Calculated properties

Formula	Space group	System	Functional	Result	measured
L12 PtNi3	Pm-3m	(111) surface, 6.3 Å film	r2SCAN	magnetic moment per atom 0.81 Bohr magnetons per atom	-
CoAuGe$_{2}$ (cobalt gold germanide)	Pmn2$_{1}$	(1 0 0) face, 3.6 Å film	PBE	mean density of states in a window of roughly ±0.2 eV centred on E$_{F}$ 0.622 states/eV per atom	-
white tin (elemental tin)	-	(1 0 0) face, 5.9 Å film	PBE	mean density of states in a window of roughly ±0.2 eV centred on E$_{F}$ 0.664 states/eV per atom	-
intermetallic RuTi	-	(110) thin film, about 9 Å thick	PBE	calculated energy band gap 0.00 eV	-
θ-aluminium oxide (0 0 1) surface	-	16.4 Å film	rigid-ion Morse (force field)	surface energy 2.47 J/m^2	Al2O3 (phase not stated): mean surface energy 0.9 J/m²
Fe$_{2}$TaVO$_{8}$ (iron tantalum vanadium oxide)	Amm2	-	PET-OMat-S (machine-learned potential)	G$_{Hill}$ 44.32 GPa; Hill-averaged Young's modulus 112.2 GPa; highest zone-center phonon frequency of the computed cell 910.5 1/cm; ΔE$_{mix}$ vs. Cmcm FeVO$_{4}$ and Cmcm FeTaO$_{4}$ 6.267 meV/atom; Hill-averaged Poisson ratio 0.266; aggregate compressional wave velocity V$_{P}$ 5.256 km/s	-
wurtzite indium monophosphide (10$\bar{1}$0) surface	-	3.6 Å film	HSE06@PBE	calculated energy band gap 2.50 eV	InP (P63mc): band gap 1.42 eV (nanostructure, 300 K, photoluminescence)
VO2	-	(100) film, about 11 Å thick, with Se for the outermost O	WC	magnetic moment per atom 0.35 Bohr magnetons per atom	-